Calculated properties

| formula | space group | system | theory | remark | result | experimental value |
|---|---|---|---|---|---|---|
| RhCoHgAl | F-43m, No. 216 | - | PBEsol | - | single-crystal elastic constant C12 164.1 GPa; single-crystal elastic constant C44 53.89 GPa; Voigt-Reuss-Hill Poisson ratio ν_VRH 0.394; isotropic aggregate V_P 4.579 km s⁻¹; transverse acoustic velocity v_T in polycrystalline form 1.914 km s⁻¹; Θ_D (elastic) 266.1 K | - |
| NbMnGa | I4mm, No. 107 | - | PBEsol | - | single-crystal elastic constant C12 121.8 GPa; single-crystal elastic constant C13 158.8 GPa; single-crystal elastic constant C33 231.3 GPa; single-crystal elastic constant C44 41.61 GPa; maximum local spin moment 0.194 μB; Voigt-Reuss-Hill Poisson ratio ν_VRH 0.368 | - |
| Mn2AlIn | P4/mmm, No. 123 | - | r2SCAN | - | single-crystal elastic constant C12 37.69 GPa; single-crystal elastic constant C13 54.14 GPa; single-crystal elastic constant C33 135.4 GPa; single-crystal elastic constant C44 72.94 GPa; maximum local spin moment 3.635 μB; Voigt-Reuss-Hill Poisson ratio ν_VRH 0.220 | - |
| FeRhCu2 | P4/mmm | - | PBEsol | - | single-crystal elastic constant C12 185.7 GPa; single-crystal elastic constant C13 157.2 GPa; single-crystal elastic constant C33 244.6 GPa; single-crystal elastic constant C44 106.9 GPa; maximum local spin moment 2.941 μB; Voigt-Reuss-Hill Poisson ratio ν_VRH 0.342 | - |
| Ti3Si | Fm-3m | - | r2SCAN | - | single-crystal elastic constant C12 114.3 GPa; single-crystal elastic constant C44 81.99 GPa; maximum local spin moment 1.302 μB; Voigt-Reuss-Hill Poisson ratio ν_VRH 0.319; isotropic aggregate V_P 6.726 km s⁻¹; transverse acoustic velocity v_T in polycrystalline form 3.465 km s⁻¹ | - |
| Y2CoCu | P4/mmm, No. 123 | - | PBEsol | not the ground state | single-crystal elastic constant C12 55.14 GPa; single-crystal elastic constant C13 57.14 GPa; single-crystal elastic constant C33 133.6 GPa; single-crystal elastic constant C44 33.46 GPa; maximum local spin moment 0.704 μB; Voigt-Reuss-Hill Poisson ratio ν_VRH 0.310 | - |
| rock-salt SrO | - | - | PBEsol | doubtful | single-crystal elastic constant C12 47.96 GPa; Voigt-Reuss-Hill Poisson ratio ν_VRH 0.238; isotropic aggregate V_P 5.835 km s⁻¹ | C12 45 GPa (ultrasonic pulse-echo), Poisson's ratio 0.235 (isotropic average of measured elastic constants), longitudinal speed of sound 5.771 km/s (rock salt, single crystal, 298 K, Hill average from single-crystal constants, ultrasonic pulse) |
| ScNbMnFe | F-43m, No. 216 | - | PBEsol | - | single-crystal elastic constant C12 106.6 GPa; single-crystal elastic constant C44 51.88 GPa; maximum local spin moment 0.382 μB; Voigt-Reuss-Hill Poisson ratio ν_VRH 0.327; isotropic aggregate V_P 6.115 km s⁻¹; transverse acoustic velocity v_T in polycrystalline form 3.102 km s⁻¹ | - |
| TaPtCoZn | F-43m, No. 216 | - | r2SCAN | not the ground state | single-crystal elastic constant C12 188.9 GPa; single-crystal elastic constant C44 128.9 GPa; maximum local spin moment 1.695 μB; Voigt-Reuss-Hill Poisson ratio ν_VRH 0.345; isotropic aggregate V_P 4.617 km s⁻¹; transverse acoustic velocity v_T in polycrystalline form 2.243 km s⁻¹ | - |
| LiMgCoPb | F-43m | on the lattice of LiMgPtPb | PBEsol | - | single-crystal elastic constant C12 24.64 GPa; single-crystal elastic constant C44 41.78 GPa; maximum local spin moment 0.668 μB; Voigt-Reuss-Hill Poisson ratio ν_VRH 0.180; isotropic aggregate V_P 3.298 km s⁻¹; transverse acoustic velocity v_T in polycrystalline form 2.060 km s⁻¹ | - |
| Co | Fm-3m | - | PBEsol | - | single-crystal elastic constant C12 202.5 GPa; single-crystal elastic constant C44 171.3 GPa; maximum local spin moment 1.690 μB; Voigt-Reuss-Hill Poisson ratio ν_VRH 0.292; isotropic aggregate V_P 6.598 km s⁻¹; transverse acoustic velocity v_T in polycrystalline form 3.574 km s⁻¹ | C12 160 GPa (298 K), C44 92 GPa (298 K), Poisson's ratio 0.337 (β (fcc), 298 K); Co (P63/mmc): transverse speed of sound 3000 m/s; Co (cubic close-packed (fcc), nanocrystalline, Fm-3m): ordered moment 1.8 μB (film, 21.6 nm, for Co, 300 K, SQUID magnetometry); Co (hcp, P63/mmc): longitudinal speed of sound 5798 m/s (polycrystal) |
| CoNiAl | I4mm | - | PBEsol | - | single-crystal elastic constant C12 147.8 GPa; single-crystal elastic constant C13 180.5 GPa; single-crystal elastic constant C33 206.7 GPa; single-crystal elastic constant C44 147.2 GPa; maximum local spin moment 0.632 μB; magnetocrystalline anisotropy energy (MAE, easy axis positive) -0.077 meV atom⁻¹ | - |
| FeCu3 | I4/mmm, No. 139 | on the lattice of FeIr3 | PBEsol | - | single-crystal elastic constant C12 61.66 GPa; single-crystal elastic constant C13 55.05 GPa; single-crystal elastic constant C33 88.63 GPa; single-crystal elastic constant C44 50.19 GPa; maximum local spin moment 2.991 μB; Voigt-Reuss-Hill Poisson ratio ν_VRH 0.292 | - |
| Pt2CuAl4 | I4/mmm | - | PBEsol | doubtful | single-crystal elastic constant C12 53.18 GPa | - |
| TiRhCoCu | F-43m, No. 216 | - | PBEsol | - | single-crystal elastic constant C12 195.9 GPa; single-crystal elastic constant C44 105.9 GPa; maximum local spin moment 0.538 μB; Voigt-Reuss-Hill Poisson ratio ν_VRH 0.377 | - |
| MnRhCoSi | F-43m, No. 216 | - | PBEsol | - | single-crystal elastic constant C12 195.6 GPa; single-crystal elastic constant C44 118.0 GPa; maximum local spin moment 3.283 μB; magnetocrystalline anisotropy energy (MAE, easy axis positive) 0.000 meV atom⁻¹; MAE density (easy axis if positive) 0.000 MJ/m³; orbital part of the moment on the most strongly magnetic element 0.020 μB | - |
| MnPtZn2 | I4/mmm, No. 139 | at 3 GPa | r2SCAN | - | single-crystal elastic constant C12 115.8 GPa; single-crystal elastic constant C13 141.0 GPa; single-crystal elastic constant C33 177.6 GPa; single-crystal elastic constant C44 103.9 GPa; maximum local spin moment 3.884 μB; Voigt-Reuss-Hill Poisson ratio ν_VRH 0.323 | - |
| WMn2Zn | P4/mmm, No. 123 | - | PBEsol | - | single-crystal elastic constant C12 180.5 GPa; single-crystal elastic constant C13 151.5 GPa; single-crystal elastic constant C33 296.3 GPa; single-crystal elastic constant C44 113.8 GPa; maximum local spin moment 1.091 μB; Voigt-Reuss-Hill Poisson ratio ν_VRH 0.291 | - |
| Sc2MnGa | P4/mmm | - | r2SCAN | - | single-crystal elastic constant C12 51.30 GPa; single-crystal elastic constant C13 62.40 GPa; single-crystal elastic constant C33 102.9 GPa; single-crystal elastic constant C44 69.58 GPa; maximum local spin moment 3.784 μB; Voigt-Reuss-Hill Poisson ratio ν_VRH 0.254 | - |
| FeCo2Sn | P4/mmm, No. 123 | - | PBEsol | - | single-crystal elastic constant C12 67.22 GPa; single-crystal elastic constant C13 172.9 GPa; single-crystal elastic constant C33 234.1 GPa; single-crystal elastic constant C44 115.3 GPa; maximum local spin moment 2.791 μB; magnetocrystalline anisotropy energy (MAE, easy axis positive) -0.073 meV atom⁻¹ | - |
| TbPtAs | F-43m, No. 216 | - | BEEF-vdW | - | single-crystal elastic constant C12 70.96 GPa; single-crystal elastic constant C44 22.20 GPa; maximum local spin moment 5.732 μB; Voigt-Reuss-Hill Poisson ratio ν_VRH 0.379; isotropic aggregate V_P 3.374 km s⁻¹; transverse acoustic velocity v_T in polycrystalline form 1.492 km s⁻¹ | - |
| FePt3 | R-3m | on the lattice of MoPt3 | PBEsol | - | single-crystal elastic constant C12 141.9 GPa; single-crystal elastic constant C13 126.8 GPa; single-crystal elastic constant C33 296.4 GPa; single-crystal elastic constant C44 43.35 GPa; maximum local spin moment 3.033 μB; Voigt-Reuss-Hill Poisson ratio ν_VRH 0.340 | FePt3 (Pm-3m): ordered moment 3.3 μB (for Fe, in the phase with alternating ferromagnetic (110) sheets, on a bulk sample) |
| Sc2MnNi | P4/mmm, No. 123 | - | PBEsol | - | single-crystal elastic constant C12 66.68 GPa; single-crystal elastic constant C13 66.72 GPa; single-crystal elastic constant C33 99.82 GPa; single-crystal elastic constant C44 60.16 GPa; maximum local spin moment 2.040 μB; Voigt-Reuss-Hill Poisson ratio ν_VRH 0.270 | - |
| MnRh2Si | Fm-3m | - | r2SCAN | - | single-crystal elastic constant C12 199.1 GPa; single-crystal elastic constant C44 104.0 GPa; maximum local spin moment 3.865 μB; Voigt-Reuss-Hill Poisson ratio ν_VRH 0.355; isotropic aggregate V_P 5.984 km s⁻¹; transverse acoustic velocity v_T in polycrystalline form 2.837 km s⁻¹ | - |
| half-Heusler UPtSn | - | - | PBEsol | - | single-crystal elastic constant C12 92.93 GPa; single-crystal elastic constant C44 34.31 GPa; maximum local spin moment 1.829 μB; Voigt-Reuss-Hill Poisson ratio ν_VRH 0.357; isotropic aggregate V_P 3.735 km s⁻¹; transverse acoustic velocity v_T in polycrystalline form 1.763 km s⁻¹ | - |
| TiMnFePt | F-43m, No. 216 | - | r2SCAN | doubtful | single-crystal elastic constant C12 135.1 GPa; single-crystal elastic constant C44 85.37 GPa; maximum local spin moment 3.735 μB; orbital part of the moment on the most strongly magnetic element 0.027 μB; Voigt-Reuss-Hill Poisson ratio ν_VRH 0.335; isotropic aggregate V_P 4.742 km s⁻¹ | - |
| KFeO3 | Pm-3m, No. 221 | - | r2SCAN | doubtful | single-crystal elastic constant C12 68.03 GPa | - |
| MnFePd2 | I4/mmm, No. 139 | - | PBEsol | not the ground state; doubtful: it relaxed to a cell whose proportions differ from the given one's by over 8% | single-crystal elastic constant C12 122.9 GPa; single-crystal elastic constant C13 148.1 GPa; single-crystal elastic constant C33 246.7 GPa; single-crystal elastic constant C44 97.36 GPa; maximum local spin moment 3.663 μB; Voigt-Reuss-Hill Poisson ratio ν_VRH 0.323 | - |
| MnCo2In | Fm-3m, No. 225 | - | optB88-vdW | - | single-crystal elastic constant C12 138.4 GPa; single-crystal elastic constant C44 94.77 GPa; maximum local spin moment 2.921 μB; Voigt-Reuss-Hill Poisson ratio ν_VRH 0.330; isotropic aggregate V_P 5.176 km s⁻¹; transverse acoustic velocity v_T in polycrystalline form 2.610 km s⁻¹ | - |
| L21 ZrCo2Al | - | - | PBEsol | - | single-crystal elastic constant C12 127.5 GPa; single-crystal elastic constant C44 94.23 GPa; maximum local spin moment 0.560 μB; Voigt-Reuss-Hill Poisson ratio ν_VRH 0.292; isotropic aggregate V_P 6.326 km s⁻¹; transverse acoustic velocity v_T in polycrystalline form 3.431 km s⁻¹ | - |
| TaCoNiTi | F-43m, No. 216 | - | PBEsol | - | single-crystal elastic constant C12 202.6 GPa; single-crystal elastic constant C44 36.57 GPa; maximum local spin moment 0.759 μB; Voigt-Reuss-Hill Poisson ratio ν_VRH 0.471; isotropic aggregate V_P 4.528 km s⁻¹; transverse acoustic velocity v_T in polycrystalline form 1.058 km s⁻¹ | - |
| ZrCo2In | Fm-3m, No. 225 | - | r2SCAN | - | single-crystal elastic constant C12 97.97 GPa; single-crystal elastic constant C44 90.25 GPa; maximum local spin moment 0.934 μB; Voigt-Reuss-Hill Poisson ratio ν_VRH 0.263; isotropic aggregate V_P 5.349 km s⁻¹; transverse acoustic velocity v_T in polycrystalline form 3.033 km s⁻¹ | - |